Compound; Symmetry; System; Functional; Result; measured
molybdenum; -; +1.6% biaxial strain in the (001) plane, other dimensions held; DFT (LDA); "density of states within about 0.2 eV of the Fermi level 0.642 states/eV per atom; mean Fermi velocity 7.715 10⁵ m/s; Drude plasma energy (mean over directions) 8.538 eV; Drude plasma energy (in the basal plane) 8.494 eV; Drude plasma energy (along c) 8.625 eV; resistivity times mean free path, ρλ (mean over directions) 6.063 10⁻¹⁶ Ω m²"; "Mo (Im-3m): product of resistivity and mean free path 7.7 10⁻¹⁶ Ω m² (film, 295 K, by Fuchs' model, Fuchs-Sondheimer fit of resistivity against thickness); unstrained Mo (Im-3m): plasma energy 7.46 eV (Drude fit by eye to infrared optical constants), plasma energy 7.2 eV (295 K, Drude fit)"
indium aluminum phosphide (In2AlP3); P-3m1, no. 164; -; DFT-PBEsol; density of states within about 0.2 eV of the Fermi level 0.457 states/eV per atom; -